* zincblende AlN, +4.5% uniaxial strain along [001]: PET-MAD-S 1.6 (machine-learned potential) energy difference ΔE with respect to the unstrained lattice 14.36 meV atom⁻¹, axial stress under uniaxial loading (tensile positive) 10.25 GPa
* calcium scandium zirconium oxide CaSc₂ZrO₆ in R3, at 2.5 GPa: r²SCAN+D3(BJ) lowest zone-centre optic mode frequency (negative when imaginary) 183.4 cm⁻¹, mean electronic dielectric constant ε_∞ 4.187, directionally averaged long-wavelength refractive index 2.046, signed birefringence (n_ε − n_ω) -0.070
* Mg2TiO4 in P-3m1: r²SCAN+D3(BJ)-ATM calculated band gap 4.92 eV
* strontium magnesium rhodium nitride SrMgRh₂N₂ in P4/mmm: AM05 (remark: doubtful: it includes the strain energy of another functional's geometry) formation enthalpy -0.22 eV/atom
* tantalum selenide Ta₂Se₃ in P2₁/m, -3% biaxial strain in the (010) plane, other dimensions held: DFT (PBEsol) calculated band gap 0.00 eV
* rubidium vanadium fluoride Rb₂VF₄ in I4/mmm: EV93 calculated band gap 1.77 eV
* BeZnCdTe3 in Cc: AK13 (remark: doubtful) conduction-band effective mass 0.32 mₑ
* LaRh2Si2P in I4/mmm: HSE06 hybrid DFT formation enthalpy -1.05 eV/atom
* In2Al2SbAs3 in P-4m2, +1.5% uniaxial strain along [001], other dimensions held: MACE-MPA-0 (machine-learned potential) lowest zone-centre optic mode frequency (negative when imaginary) 43.03 cm⁻¹
* VMo6 in R-3m: DFT (PBEsol) elastic modulus C33 407.2 GPa, elastic modulus C44 142.7 GPa, ν_H 0.302, longitudinal acoustic velocity (polycrystalline average) 6.627 km/s, isotropic aggregate V_S 3.530 km/s, θ_D from the mean sound velocity 476.4 K
* rocksalt InAs, +1% biaxial strain in the (001) plane: HSE06 hybrid DFT calculated band gap 0.00 eV [measured: unstrained InAs (F-43m): band gap = 0.41 eV (12 K, photoluminescence)]
* TiNi₃Pt intermetallic in Cm: DFT (PBEsol) mean atomic volume 12.2 Å³ per atom